Compound & Symmetry & Case & Method & Remark & Result & lab value \\
\hline
IrRhNi2 & I-4m2 & - & DFT (LDA) & - & calculated band-gap energy 0.00 eV & - \\
Cd2Si2Sb3As & C2 & - & SevenNet-l3i5 (machine-learned potential) & - & formation energy per atom 0.03 eV per atom & - \\
Ta2Si & I4/mcm & tantalum-site gallium (Ga_{Ta}), 1 of 16 replaced & DFT-PBEsol & - & near-Fermi-level density of states (DOS, window half-width ≈ 0.4 eV) 0.558 states/eV per atom & - \\
Sn2ZrSe6 & P-31m & two-dimensional structure, layer number N = 1 & HSE06+D3 & - & electron affinity 5.62 eV & - \\
Sn3Ti2SSe9 & P1 & selenium-site bromine (Br_{Se}) (site 6 of 9), 1 of 18 replaced & N12 & doubtful: it includes the strain energy of another functional's geometry & substitution energy -0.94 eV & - \\
Fe2NbZrP2 & Pmn21 & - & mBEEF & - & calculated band-gap energy 0.00 eV & - \\
Ni2Y2O7 & Fd-3m & oxygen-site sulfur (S_{O}) (next to 2 Ni), 1 of 28 replaced & vdW-DF & doubtful: it includes the strain energy of another functional's geometry & substitution energy 3.27 eV & - \\
SnTi2HfS8 & P3m1 & - & HISS & - & calculated largest eigenvalue gap in the neighborhood of the Fermi level 1.493 eV; calculated E_gap (HOMO-LUMO) 1.493 eV & - \\
InPt7 & Fm-3m & indium-site tin (Sn_{In}), 1 of 4 replaced & optPBE-vdW & - & near-Fermi-level density of states (DOS, window half-width ≈ 0.4 eV) 1.093 states/eV per atom & - \\
Sn7Ge3Si4 & Cm & tin-site bismuth (Bi_{Sn}) (site 3 of 7), 1 of 21 replaced & DFT (r2SCAN) & - & a-axis length 7.433 Å; lattice parameter b 4.286 Å; cell parameter along the c axis 24.93 Å; average distance from the impurity site to the 4 nearest atoms 2.833 Å; relative variation of the volume per atom 0.873 % & - \\
D019 InNi3 & - & (10-10) surface, 9.1 Å thick & BEEF-vdW & - & total magnetic moment per atom 0.15 μ_B/atom & - \\
AlB3N2P2 & Cm & two-dimensional structure, layer number N = 1 & SevenNet-0+D3(BJ) (machine-learned potential) & - & cleavage energy Ecl 0.69 J/m^2 & - \\
ZrYGe & I4/mmm & germanium-site aluminum (Al_{Ge}), 1 of 10 replaced & DFT-PBEsol & - & near-Fermi-level density of states (DOS, window half-width ≈ 0.4 eV) 1.002 states/eV per atom & - \\
CdAs2 & P21/c & (001) surface, 8.2 Å film & DFT (r2SCAN) & doubtful: the cells may differ in a second way, such as a distortion that only some of them made, so their differences needn't come from the stated change & E_vac − E_VBM 4.71 eV & - \\
InSb & P42/mnm & (101) surface, 12.0 Å thick & SCAN & - & electron affinity 4.13 eV & InSb (F-43m): electron affinity 4.59 eV \\
Ga4Au6Sr & P-6m2 & gallium-site tin (Sn_{Ga}) (9-fold site), 1 of 12 replaced & r2SCAN+SOC & doubtful: it includes the strain energy of another functional's geometry & substitution energy 0.35 eV & - \\
Ag3ScAsPO8 & Cm & - & vdW-DF-cx & - & formation energy per atom -1.66 eV per atom & - \\
PbSn4Se5 & C2/m & (100) surface, 6.1 Å film & hybrid DFT (HSE06) & doubtful: the cells may differ in a second way, such as a distortion that only some of them made, so their differences needn't come from the stated change & calculated band-gap energy 1.09 eV & - \\
NaCsPH & P3m1 & phosphorus-site germanium (Ge_{P}), doped with 25% germanium & r2SCAN+D3(BJ) & - & total spin magnetic moment of the cell 1 Bohr magnetons; largest atomic spin magnetic moment 0.154 Bohr magnetons & - \\
BeZnS2 & Cm & (11-20) surface, 7.2 Å film & DFT (LDA) & - & E_vac − E_VBM 6.49 eV & - \\
Hf3Cu & P4/mmm & - & HSEsol & - & near-Fermi-level density of states (DOS, window half-width ≈ 0.4 eV) 0.678 states/eV per atom & - \\
InCuAuHf & - & (110)-oriented film, ~9 Å thick, outermost Cu replaced by Ni & DFT-PBEsol & - & WF 4.36 eV & - \\
Sc5Pd4Zn & P4/mmm & - & DFT-PBEsol & - & K0 113 GPa & - \\
Ru2ZrBa3O9 & P63/mmc & ruthenium-site tungsten (W_{Ru}), 1 of 4 replaced & revTPSS & doubtful: it includes the strain energy of another functional's geometry & substitution energy -3.92 eV & - \\
Zn8AgSc3 & P3m1 & - & vdW-DF2 & - & atomic volume 17.2 Å^3/atom & - \\
In2IrO6 & Pnnm & (001) surface, 17.4 Å thick & TASK & - & calculated band-gap energy 0.00 eV & - \\
ordered PtSe1.8Te0.2 & Cm & - & r2SCAN+D3(BJ) & - & a-axis length 12.29 Å; lattice parameter b 3.765 Å; cell parameter along the c axis 14.03 Å; density 9.424 g cm⁻³; average distance from each atom to its closest neighbor 2.522 Å; β angle of the conventional unit cell 100.3 ° & - \\
Ga2Pt3Sr & P6/mmm & neutral hydrogen interstitial defect (H_{i}), simulation box of 36 atoms & DFT (r2SCAN) & - & largest displacement of a host atom 0.105 Å & - \\
PdAu3Ag5Sn3 & P3m1 & Cu substituting for Pd, 1 in 4 & DFT (r2SCAN) & - & near-Fermi-level density of states (DOS, window half-width ≈ 0.4 eV) 0.323 states/eV per atom & - \\
PbSnSTe & Pmm2 & - & PET-OMAD-S (machine-learned potential) & - & atomic volume 28.5 Å^3/atom & - \\
Ga2V2O7 & C2/m & (010) surface, 8.5 Å film & DFT (LDA) & doubtful: it includes the strain energy of another functional's geometry & E_surf 1.20 J/m^2 & - \\
antiperovskite Sr3NSb & Pm-3m & - & PET-MAD-S 1.6 (machine-learned potential) & - & atomic volume 27.8 Å^3/atom & - \\